Computed values

formula  space group  measured  functional  remark  highest zone-center phonon frequency [cm⁻¹]
Au<sub>2</sub>SO<sub>4</sub>  Fddd, No. 70  -  SevenNet-0+D3(BJ) (machine-learned potential)  without LO-TO splitting  969
orthorhombic perovskite TiBaO<sub>3</sub>  -  highest zone-centre phonon 532 cm⁻¹ (Raman scattering)  PBE  without LO-TO splitting  553
rock-salt PbSe  Fm-3m  zone-centre TO phonon 44 cm⁻¹ (NaCl type, 77 K)  r2SCAN+rVV10  without LO-TO splitting  53
ordered Cd<sub>0.5</sub>Hg<sub>0.5</sub>Se  Pmn2<sub>1</sub>, No. 31  -  PBE  without LO-TO splitting  172